{"formula": "RhNaRb2F6", "sg": "Fm-3m, no. 225", "xc": "DFT-PBE", "density [g/cm³]": 4.21, "energy above competing phases [meV/atom]": -61, "cohesive energy [eV/atom]": 3.91, "observed": "density = 4.42 g/cm³ (elpasolite, powder)"}
{"formula": "Co4MnCrSi2", "sg": "P4/mmm, no. 123", "xc": "DFT-PBE", "density [g/cm³]": 7.41, "energy above competing phases [meV/atom]": 14, "cohesive energy [eV/atom]": 5.02, "states at Fermi level [per eV per atom]": 0.39}
{"formula": "CoNb3B4", "sg": "Immm, no. 71", "xc": "DFT-PBE", "shear modulus [GPa]": 152, "Young's modulus [GPa]": 377}
{"formula": "Mn5O8", "sg": "C2/m, no. 12", "case": "double counting: following, kelvin: 600", "xc": "PBEsol+DMFT at 600 K", "magnetic ions' share of the states at the poorer edge of the gap by DMFT, taken as 0 if there is no gap or a wide band sets it [%]": 60}
{"formula": "Ca5Sb3As", "sg": "P63/mcm", "xc": "DFT-r2SCAN", "magnetic moment [μB/atom]": 0.00}
{"formula": "AlLiSi2O6", "sg": "Aea2, no. 41", "xc": "DFT-r2SCAN", "density [g/cm³]": 2.47, "cohesive energy [eV/atom]": 6.17, "observed": "AlLiSi2O6 (spodumene, C2/c): density = 3.18 g/cm³ (single crystal)"}
{"formula": "Ga6Fe6Hf", "sg": "Immm, no. 71", "xc": "DFT-r2SCAN", "largest atomic moment [μB]": 2.53, "magnetisation [T]": 0.90, "size of the spin polarisation at Fermi level [%]": 42, "lead of parallel spins over the best other order [meV per magnetic atom]": 28}
{"formula": "FeCoFrO4", "sg": "F-43m, no. 216", "xc": "r²SCAN+U", "largest atomic moment [μB]": 3.54, "magnetisation [T]": 0.00, "lead of parallel spins over the best other order [meV per magnetic atom]": -618}
{"formula": "ordered AuI0.5Cl1.5", "sg": "Cc, no. 9", "xc": "DFT-r2SCAN", "theoretical band gap [eV]": 1.04}
{"formula": "LaLiRb2H6", "sg": "Fm-3m, no. 225", "case": "spin polarization neglected", "xc": "DFT-r2SCAN", "volume [Å³/atom]": 18.3}
{"formula": "MnCoNa2O4", "sg": "P2/m, no. 10", "xc": "DFT-r2SCAN", "volume [Å³/atom]": 9.9}
{"formula": "Fe(HF2)F2", "sg": "Cc", "xc": "r²SCAN+U", "lead of parallel spins over the best other order [meV per magnetic atom]": -78}
{"formula": "Rh4CaLiB4", "sg": "F222, no. 22", "xc": "DFT-r2SCAN", "volume [Å³/atom]": 13.9}
{"formula": "ScLuCs2O4", "sg": "P-3m1, no. 164", "xc": "DFT-r2SCAN", "formation energy [eV/atom]": -2.82}
{"formula": "Li2MgC2O6", "sg": "R-3, no. 148", "xc": "DFT-HSE06", "theoretical band gap [eV]": 6.58}
{"formula": "PaNSe", "sg": "P4/nmm", "xc": "r²SCAN+rVV10", "density [g/cm³]": 10.24, "cohesive energy [eV/atom]": 6.85, "states at Fermi level [per eV per atom]": 0.009}
{"formula": "nickel (Ni)", "case": "spin polarization neglected", "xc": "r²SCAN+rVV10", "density [g/cm³]": 9.48, "cohesive energy [eV/atom]": 4.79, "states at Fermi level [per eV per atom]": 3.384, "observed": "Ni (fcc, Fm-3m): density = 8.8 g/cm³ (298 K), cohesive energy = 4.44 eV per atom"}
{"formula": "NaDyS2", "sg": "R-3m", "xc": "DFT-r2SCAN", "formation energy [eV/atom]": -2.16}
{"formula": "LiCsS", "sg": "P4/nmm, no. 129", "xc": "r²SCANh", "magnetic moment [μB/atom]": 0.00}
{"formula": "BiRb2O3", "sg": "C2, no. 5", "xc": "DFT-r2SCAN", "formation energy [eV/atom]": -1.36}
{"formula": "AlFeRbF7", "sg": "P4mm, no. 99", "xc": "DFT-r2SCAN", "theoretical least direct gap [eV]": 2.96}
{"formula": "RaPdI4", "sg": "P21/c", "xc": "DFT-HSE06", "theoretical band gap [eV]": 2.17}
{"formula": "HgB2O3F2", "sg": "P31m, no. 157", "xc": "r²SCAN+rVV10", "formation energy [eV/atom]": -2.24}
{"formula": "ZnGa2Se4", "sg": "P-42m", "xc": "r²SCAN+rVV10", "shear modulus [GPa]": 30, "Young's modulus [GPa]": 76}
{"formula": "Cs2LiFe(CN)6", "sg": "Fm-3m", "xc": "r²SCAN+rVV10", "volume [Å³/atom]": 17.8, "observed": "volume = 18.46 Å³/atom (diffraction)"}
{"formula": "magnesium silicide (Mg2Si)", "sg": "Fm-3m, no. 225", "xc": "HSEsol", "magnetic moment [μB/atom]": 0.00}
{"formula": "WCrO4", "sg": "Cmmm, no. 65", "xc": "r²SCAN+U fit to orders, mean field", "mean-field Curie temperature by the fit to orders [K]": 205}
{"formula": "Gd2OSe2", "sg": "Pnma", "xc": "DFT-r2SCAN", "magnetic moment [μB/atom]": 0.00}
{"formula": "orthorhombic copper germanate", "xc": "DFT-r2SCAN", "formation energy [eV/atom]": -1.36}
{"formula": "NiLi2H6", "sg": "P-3m1, no. 164", "xc": "DFT-r2SCAN", "formation energy [eV/atom]": -0.21}
{"formula": "Ca2Rh3Al", "sg": "P63/mmc", "case": "no spin", "xc": "DFT-r2SCAN", "volume [Å³/atom]": 17.7}
{"formula": "Au7Ho", "sg": "Fm-3m, no. 225", "xc": "vdW-DF3-opt2", "volume [Å³/atom]": 18.4}